At the PET-MAD-S 1.6 (machine-learned potential) level, LiNaMoO4 [#82] shows an average volume per atom of 15.9 Å³ per atom.

At the r2SCAN+SOC level, Sc2Si3Ge [#166] shows an average volume per atom of 16.5 Å³ per atom.

According to DFT-PBEsol, Li2PbGeS4 [#121] (uniaxial strain ∥ [001]: +1.2%) has an average volume per atom of 20.4 Å³ per atom.

According to DFT-r2SCAN, CaMg2As2 [P-3m1] has an average volume per atom of 23.3 Å³ per atom. Measurements on it find a volume of 23.26 Å³/atom (diffraction).

According to vdW-DF3-opt1, MgLiCuZn [#216] has an average volume per atom of 14.6 Å³ per atom.

According to MS0, Cd4SnS5 [I4/mmm] (at 0.5 GPa) has an average volume per atom of 21.1 Å³ per atom.

At the DFT-r2SCAN level, Ga3AlAs4 [#38] shows an average volume per atom of 22.8 Å³ per atom.

At the MACE-MPA-0 (machine-learned potential) level, Au3Ag4 [Immm] (+1.2% uniaxial strain along [010]) shows an average volume per atom of 18.0 Å³ per atom.

At the HISS level, NiPt5Fe2 [#139] (under biaxial strain of -1.2% in the (001) plane) shows an average volume per atom of 14.3 Å³ per atom.

At the DFT-HSE06 level, WNbC2 [#25] shows an average volume per atom of 10.8 Å³ per atom.

At the DFT-HSE06 level, SrCaNb2N2O4 [#107] shows an average volume per atom of 14.0 Å³ per atom.

According to DFT-r2SCAN, Sc3InGaN5 [R3m] has an average volume per atom of 11.2 Å³ per atom.